DFT results

* Cd4MgTe5 [R-3m]: PET-OMAD-S (machine-learned potential) (remark: without LO-TO splitting) maximum zone-center phonon frequency (no LO-TO splitting) 209 cm-1
* AgSn2 [R-3m]: LDA (remark: without LO-TO splitting) maximum zone-center phonon frequency (no LO-TO splitting) 130 cm-1
* tetragonal Ag2ScInS4 [I-4, no. 82], +3.6% shear strain between [001] and [100]: PBEsol (remark: without LO-TO splitting) maximum zone-center phonon frequency (no LO-TO splitting) 349 cm-1
* orthorhombic AuC2N3 [Cmcm, no. 63]: rVV10 (remark: without LO-TO splitting) maximum zone-center phonon frequency (no LO-TO splitting) 2349 cm-1
* rhombohedral PbSnSSe [R3m, no. 160], +1.6% uniaxial strain along [1-100], other dimensions held: r²SCAN (remark: doubtful: the cells may differ in a second way, such as a distortion that only some of them made, so their differences needn't come from the stated change; without LO-TO splitting) maximum zone-center phonon frequency (no LO-TO splitting) 229 cm-1
* tetragonal Ba2VO4 [I4/mmm, no. 139], +1% biaxial strain in the (100) plane: MACE-MPA-0 (machine-learned potential) (remark: without LO-TO splitting) maximum zone-center phonon frequency (no LO-TO splitting) 444 cm-1
* tetragonal BaMgAl [I4/mmm, no. 139], -1% uniaxial strain along [110]: HSE06 (remark: without LO-TO splitting) maximum zone-center phonon frequency (no LO-TO splitting) 288 cm-1
* MgLa2TiO6 [C2/m]: PBEsol (remark: without LO-TO splitting) maximum zone-center phonon frequency (no LO-TO splitting) 715 cm-1 [expt.: MgLa2TiO6 (P21/c): highest zone-centre phonon = 722.2 cm⁻¹ (powder, Raman)]
* cubic SrCaAuSb [F-43m, no. 216], +1.5% uniaxial strain along [100]: PBEsol (remark: without LO-TO splitting) maximum zone-center phonon frequency (no LO-TO splitting) 156 cm-1
* triclinic In2Si4O11 [P-1, no. 2]: MACE-MPA-0+D3(BJ) (machine-learned potential) (remark: without LO-TO splitting) maximum zone-center phonon frequency (no LO-TO splitting) 1010 cm-1
* Ta4CuAg2 [Cmmm]: EAM (force field) (remark: without LO-TO splitting) maximum zone-center phonon frequency (no LO-TO splitting) 294 cm-1
* Ti2NbTe2 [I4/mmm], on the lattice of Hf2NbTe2: rVV10 (remark: without LO-TO splitting) maximum zone-center phonon frequency (no LO-TO splitting) 236 cm-1
* triclinic SrLaZnNbO6 [P1, no. 1]: PBEsol (remark: without LO-TO splitting) maximum zone-center phonon frequency (no LO-TO splitting) 756 cm-1
* orthorhombic MgHg3S3Te [Pmn2_1, no. 31]: r²SCAN (remark: without LO-TO splitting) maximum zone-center phonon frequency (no LO-TO splitting) 339 cm-1
* SnGe3Si6 [Imm2]: GFN1-xTB (tight binding) (remark: without LO-TO splitting) maximum zone-center phonon frequency (no LO-TO splitting) 429 cm-1
* ZnAlBO4 [I-4], -1.6% biaxial strain in the (001) plane: PBEsol (remark: without LO-TO splitting) maximum zone-center phonon frequency (no LO-TO splitting) 938 cm-1